HfO<sub>2</sub> (hafnium(IV) oxide) (P4<sub>2</sub>/nmc)
functional: DFT (PBEsol)
heat of formation: -3.6 eV per atom
measured: HfO2 (monoclinic, P21/c): formation enthalpy -1113 kJ/mol (298 K)

L10 PtFe
functional: DFT (PBEsol)
heat of formation: -0.2 eV per atom
measured: formation enthalpy -45.9 kJ/mol (give or take 0.02)